Computed values

Si₅Sn (space group I4̄m2) was studied in GFN1-xTB (tight binding) (remark: doubtful: it relaxed to a cell whose proportions differ from the given one's by over 8%), where its highest zone-centre vibration of the computed cell equals 367.2 cm⁻¹ and its energy of mixing from Sn and Si in the I41/amd structure equals 26.12 meV/atom.

Within PET-OMat-S (machine-learned potential), LiNa₅S₃ (space group Imm2) is found to have a highest zone-centre vibration of the computed cell of 289.2 cm⁻¹ and an energy of mixing from Li2S and Na2S in the Fm-3m structure of 27.92 meV/atom.

Within PBEsol, CsCl-type rhodium aluminide is found to have a highest zone-centre vibration of the computed cell of 341.8 cm⁻¹, a Poisson's ratio (Hill average) of 0.284, a longitudinal speed of sound in a polycrystal of 6.585 km/s, a transverse speed of sound in a polycrystal of 3.617 km/s and an elastic Debye temperature of 508.9 K.

Within PET-OMAD-S (machine-learned potential), O₈PbSn₃ (space group Immm) is found to have a highest zone-centre vibration of the computed cell of 696.2 cm⁻¹.

Within PET-OMAD-S (machine-learned potential), rutile ZnF2 (space group P42/mnm) is found to have a highest zone-centre vibration of the computed cell of 501.4 cm⁻¹.

Within PBEsol, L12 zirconium trialuminide is found to have a highest zone-centre vibration of the computed cell of 341.9 cm⁻¹ and an energy of mixing from Zr and Al in the Fm-3m structure of -486.2 meV/atom.

In experiments on RuAl (Pm-3m), the Poisson's ratio is 0.28 (polycrystal, experimental column of Table 8). B2 ruthenium monoaluminide (space group Pm3̄m) was studied in PBEsol, where its highest zone-centre vibration of the computed cell equals 363.1 cm⁻¹, its Poisson's ratio (Hill average) equals 0.278, its longitudinal speed of sound in a polycrystal equals 6.806 km/s, its transverse speed of sound in a polycrystal equals 3.772 km/s and its elastic Debye temperature equals 529.5 K.

Within PET-MAD-S 1.6 (machine-learned potential), CsKH2F4 (space group I422) is found to have a highest zone-centre vibration of the computed cell of 1498 cm⁻¹.

Within PBEsol, Sr3CaO4 (space group Pm-3m) is found to have a highest zone-centre vibration of the computed cell of 338.1 cm⁻¹ and an energy of mixing from SrO and CaO in the Fm-3m structure of 34.89 meV/atom.

gahnite (zinc aluminate) was studied in PBEsol, where its highest zone-centre vibration of the computed cell equals 754.5 cm⁻¹.

CaCdC2O6 (space group R-3) was studied in PBEsol, where its highest zone-centre vibration of the computed cell equals 1409 cm⁻¹ and its energy of mixing from CaCO3 and CdCO3 in the R-3c structure equals -0.702 meV/atom.

Within PBEsol, AlPb (space group P4/mmm) is found to have a highest zone-centre vibration of the computed cell of 178.3 cm⁻¹.

Within PET-OMAD-S (machine-learned potential), InNb₃ (space group Fm3̄m) is found to have a highest zone-centre vibration of the computed cell of 212.6 cm⁻¹ and an energy of mixing from Nb and In in the Im-3m structure of 74.81 meV/atom.

In the lab, KBr (Fm-3m) shows a Poisson's ratio of 0.283 (NaCl structure, polycrystal, 298 K, Voigt-Reuss-Hill average of single-crystal constants, from single-crystal elastic constants), a longitudinal speed of sound of 3.08 km/s (at 298 K), a transverse speed of sound of 1.685 km/s (NaCl structure, polycrystal, derived from elastic constants and density, VRH average) and a Debye temperature of 174 K (cubic). NaCl-type potassium bromide was studied in PBEsol, where its highest zone-centre vibration of the computed cell equals 122.8 cm⁻¹, its Poisson's ratio (Hill average) equals 0.277, its longitudinal speed of sound in a polycrystal equals 3.068 km/s, its transverse speed of sound in a polycrystal equals 1.705 km/s and its elastic Debye temperature equals 172.5 K.

Measurements on W (Im-3m) find a Poisson's ratio of 0.288 (bcc alpha-W, surface Brillouin spectroscopy), a longitudinal speed of sound of 5220 m/s (298 K, annealed), a transverse speed of sound of 2.883 km/s (297 K, isotropic average from single-crystal elastic constants) and a Debye temperature of 400 K (calorimetric, low-temperature limit). Within PBEsol, wolfram is found to have a highest zone-centre vibration of the computed cell of 181.2 cm⁻¹, a Poisson's ratio (Hill average) of 0.293, a longitudinal speed of sound in a polycrystal of 5.252 km/s, a transverse speed of sound in a polycrystal of 2.844 km/s and an elastic Debye temperature of 377.2 K.

BaK (space group Pm3̄m) was studied in PET-OMAD-S (machine-learned potential), where its highest zone-centre vibration of the computed cell equals 91.88 cm⁻¹ and its energy of mixing from K and Ba in the Im-3m structure equals 113.3 meV/atom.